{"compound": "PtCo₃N", "space_group": "Pm-3m, no. 221", "method": "r2SCAN meta-GGA", "formation energy [eV/atom]": -0.1}
{"compound": "Au₂ScSb", "space_group": "P4/mmm, no. 123", "method": "rev-vdW-DF2", "remark": "doubtful: it includes the strain energy of another functional's geometry", "formation energy [eV/atom]": -0.5}
{"compound": "Mg₂SiSe₄", "space_group": "I-42m, no. 121", "method": "PBEsol+D3", "remark": "doubtful: it relaxed to a cell whose proportions differ from the given one's by over 8%", "formation energy [eV/atom]": -0.9}
{"compound": "SnNa₂Br₄", "space_group": "Cmmm, no. 65", "method": "MS2", "remark": "doubtful: it includes the strain energy of another functional's geometry", "formation energy [eV/atom]": -1.3}
{"compound": "InAl2NP2", "space_group": "P3m1", "method": "rSCAN", "formation energy [eV/atom]": -0.6}
{"compound": "Ga₂CuAgS₂Te₂", "space_group": "C2, no. 5", "method": "r2SCAN meta-GGA", "formation energy [eV/atom]": -0.5}
{"compound": "NiRh₂Mo₃", "space_group": "P-6m2, no. 187", "method": "vdW-DF-cx", "remark": "doubtful: it includes the strain energy of another functional's geometry", "formation energy [eV/atom]": 0.0}
{"compound": "AgCaSr₂", "space_group": "P4mm, no. 99", "method": "PBEsol+D3(BJ)", "remark": "doubtful: it includes the strain energy of another functional's geometry", "formation energy [eV/atom]": -0.1}
{"compound": "NaIBr₂", "space_group": "R-3m, no. 166", "method": "r2SCAN meta-GGA", "formation energy [eV/atom]": -1.1}
{"compound": "ordered Zr₁.₅Ti₁.₅Te₂", "space_group": "Amm2, no. 38", "method": "r²SCAN+D3(BJ)-ATM", "formation energy [eV/atom]": -0.7}
{"compound": "ordered In₀.₂Al₀.₈Sb₀.₄P₀.₆", "space_group": "Cm, no. 8", "method": "r2SCAN meta-GGA", "formation energy [eV/atom]": -0.5}
{"compound": "ordered In₀.₈Ga₀.₂P₀.₄Sb₀.₆", "space_group": "R3m, no. 160", "method": "PET-OMAD-S (machine-learned potential)", "formation energy [eV/atom]": -0.1}
{"compound": "NiCu", "space_group": "I41/amd", "method": "DFT (PBEsol)", "formation energy [eV/atom]": 0.0}
{"compound": "chalcopyrite TlCuSe₂", "experimental value": "formation enthalpy -97.22 kJ/mol (298 K, EMF with liquid electrolyte)", "method": "DFT-LDA", "formation energy [eV/atom]": -0.1}
{"compound": "PdTl₂Cl₃Br", "space_group": "Amm2, no. 38", "method": "vdW-DF3-opt2", "formation energy [eV/atom]": -0.9}
{"compound": "SbRhF6", "space_group": "R-3", "method": "DFT-LDA", "formation energy [eV/atom]": -2.1}